- breithauptite (NiSb), ε_[0001] = +3%, uniaxial: WC N(E) within ~0.2 eV of EF 0.473 states/eV per atom, Fermi-surface average of vF 6.507 10⁵ m/s
- Ta2NbN3 in R32, +3.6% biaxial strain in the (0001) plane: HSE06 theoretical energy gap 0.0 eV
- rock-salt YSe in Fm-3m: PBEsol K0 88 GPa [experiment: bulk modulus 82 GPa (powder, high-pressure energy-dispersive XRD)]
- Pt₂CuIn in P4/mmm: optB88-vdW (remark: doubtful: it includes the strain energy of another functional's geometry) formation enthalpy -0.3 eV per atom